DFT results

C$_{14}$H$_8$ClNO$_2$ (space group P2$_1$2$_1$2$_1$), at 4.5 GPa by DFT-LDA → volume 8.2 Å³/atom; vs measured: C14H8ClNO2 (P212121) at ambient pressure: volume = 10.99 Å³/atom (294 K, diffraction)
Ga3InN2As2 (space group Pm) by r2SCAN meta-GGA → density of states within about 0.2 eV of the Fermi level 0.069 states/eV per atom
Al$_2$TaTi$_3$N$_2$ (space group P$\bar{3}$m1) by DFT (PBEsol) → calculated band gap 0.00 eV
silicon dioxide (SiO$_2$) (space group P6$_3$22) by HSE06 hybrid DFT → calculated band gap 7.30 eV; vs measured: SiO2 (phase not stated): band gap = 9.0 eV (300 K)
ordered YTi$_{0.5}$Hf$_{1.5}$Ir$_3$ (space group Immm) by r2SCAN meta-GGA → volume 17.7 Å³/atom
C3H9ClPb (space group P21/m) by r2SCAN+D3(BJ) → energy of formation -0.18 eV/atom
MnUBa$_2$O$_6$ (space group Fm$\bar{3}$m) by PET-OMat-S (machine-learned potential) → volume 15.7 Å³/atom
ordered Hf$_{0.25}$Zr$_{0.75}$O$_2$ (space group P1) by PBE0@PBE → calculated band gap 6.62 eV